{"formula": "lithium metagermanate", "sg": "#44", "xc": "MACE-MPA-0 (machine-learned potential)", "atomic volume [Å³/atom]": 11.1, "measured": "Li2GeO3 (Cmc21): volume 10.66 Å³/atom (diffraction)"}
{"formula": "lithium metavanadate", "sg": "#148", "xc": "SCAN", "atomic volume [Å³/atom]": 9.6}
{"formula": "Sr3Li4Si2", "sg": "#12", "xc": "r2SCAN meta-GGA", "atomic volume [Å³/atom]": 25.6}
{"formula": "W3ReMn8", "sg": "#156", "xc": "DFT (PBEsol)", "atomic volume [Å³/atom]": 11.9}